DFT results

hexagonal Al1 As1 H1 Na1 (P6_3mc, hexagonal)
functional: r2SCAN
average volume per atom: 18.6 Å³/atom

tetragonal silicon(IV) bromide (I-42m, tetragonal), P = 2 GPa
functional: r²SCAN+D3(BJ)
average volume per atom: 28.7 Å³/atom
observed: SiBr4 (P21/c) at ambient pressure: volume = 33.91 Å³/atom (147 K, diffraction)